{"compound": "HfTiCN", "space_group": "P4/mmm", "system": "-1% (001) biaxial strain", "method": "GGA-PBE", "remark": "without LO-TO splitting", "highest optical phonon frequency at Γ [cm-1]": 622}
{"compound": "PtCoFe", "space_group": "P3m1", "method": "PET-OMat-S (machine-learned potential)", "remark": "without LO-TO splitting", "highest optical phonon frequency at Γ [cm-1]": 255}
{"compound": "AgYCs₂F₆", "space_group": "Fm3̄m", "system": "+1.5% (110) biaxial strain", "method": "GGA-PBE", "remark": "without LO-TO splitting", "highest optical phonon frequency at Γ [cm-1]": 458}
{"compound": "K₂TeO₃", "space_group": "P3̄", "system": "-4.5% (0001) biaxial strain", "method": "GGA-PBEsol", "remark": "without LO-TO splitting", "highest optical phonon frequency at Γ [cm-1]": 766}
{"compound": "MoSeTe", "space_group": "P6̄m2", "method": "PBE+D3(BJ)", "remark": "without LO-TO splitting", "highest optical phonon frequency at Γ [cm-1]": 337}
{"compound": "AlGaPSb", "space_group": "P3m1", "method": "GGA-PBEsol", "remark": "without LO-TO splitting", "highest optical phonon frequency at Γ [cm-1]": 416}
{"compound": "anatase (TiO₂)", "system": "uniaxial [001] strain of +2%, laterally clamped", "method": "PET-OMAD-S (machine-learned potential)", "remark": "without LO-TO splitting", "highest optical phonon frequency at Γ [cm-1]": 605, "lab value": "unstrained TiO2 (anatase, I41/amd): highest zone-centre phonon 639 cm⁻¹ (powder, Raman)"}
{"compound": "ZnCdSeTe", "space_group": "R3m", "system": "-2.4% (101̄0) biaxial strain", "method": "PET-OMat-S (machine-learned potential)", "remark": "without LO-TO splitting", "highest optical phonon frequency at Γ [cm-1]": 206}
{"compound": "antifluorite Li₂O", "system": "-1% (111) biaxial strain", "method": "LAK", "remark": "doubtful; without LO-TO splitting", "highest optical phonon frequency at Γ [cm-1]": 593, "lab value": "unstrained Li2O (antifluorite, Fm-3m): highest zone-centre phonon 520 cm⁻¹ (powder, Raman spectroscopy)"}
{"compound": "tetragonal BaTiO3", "space_group": "P4mm", "system": "+1% uniaxial strain along [100]", "method": "r²SCAN", "remark": "without LO-TO splitting", "highest optical phonon frequency at Γ [cm-1]": 545, "lab value": "unstrained BaTiO3 (tetragonal perovskite, P4mm): highest zone-centre phonon 520 cm⁻¹ (powder, 300 K, Raman spectroscopy)"}
{"compound": "beta-InSe", "method": "PBE+D3(BJ)", "remark": "without LO-TO splitting", "highest optical phonon frequency at Γ [cm-1]": 225, "lab value": "highest zone-centre phonon 226.7 cm⁻¹ (single crystal, Raman)"}
{"compound": "MoN2", "space_group": "P63/mmc", "method": "GGA-PBEsol", "remark": "without LO-TO splitting", "highest optical phonon frequency at Γ [cm-1]": 1138}